Simulation summary

Calculations on C₆H₂ClN₃O₆ (P2₁/c, No. 14) with r2SCAN+rVV10 yield a volume of 11.8 Å³ per atom. When C6H2ClN3O6 (P21/c) is measured, the volume is 12.88 Å³/atom (diffraction).
Calculations on Nb₂MoRu (P4/mmm, No. 123) with DFT-r2SCAN yield a volume of 16.2 Å³ per atom.
With r2SCAN+rVV10, we obtain for SrRhSn (P4/nmm, No. 129) a volume of 25.4 Å³ per atom.
Calculations on CeNi(BO₃)₂ (R3̄, No. 148) with r2SCAN+U yield a volume of 10.6 Å³ per atom.
Calculations on SrV₂As₂ (I4/mmm, No. 139) with DFT-r2SCAN yield a volume of 20.6 Å³ per atom.
Calculations on ordered Sn₀.₅Ge₀.₅Se (R3m, No. 160) with r2SCAN+rVV10 yield a volume of 26.5 Å³ per atom.
With DFT-r2SCAN, we obtain for SrAu₄Si (Cmcm, No. 63) a volume of 21.6 Å³ per atom.
Calculations on C₆H₁₈Si₂Te (C2/c, No. 15) with r2SCAN+rVV10 yield a volume of 10.7 Å³ per atom.
With DFT-r2SCAN, we obtain for MnTeS (F4̄3m, No. 216) a volume of 23.2 Å³ per atom.
With DFT-r2SCAN, we obtain for Mg₂Ag₈Al (Immm, No. 71) a volume of 17.7 Å³ per atom.
With r2SCAN+U+rVV10, we obtain for V₃TeI₄Cl₃ (Cm, No. 8) a volume of 29.4 Å³ per atom.
Calculations on Zr₅Ge₃ (P6₃/mcm, No. 193) with DFT-r2SCAN yield a volume of 19.9 Å³ per atom.
With DFT-r2SCAN, we obtain for Sr2RhCu3 (Fmmm) a volume of 21.9 Å³ per atom.
Calculations on YSc3Mg4 (P4/mmm) with DFT-r2SCAN yield a volume of 24.4 Å³ per atom.
Calculations on CrHfTiO₆ (P4₂nm, No. 102) with r2SCAN+U yield a volume of 10.8 Å³ per atom.
With DFT-r2SCAN, we obtain for BaHgP₂O₇ (P1̄, No. 2) a volume of 14.0 Å³ per atom.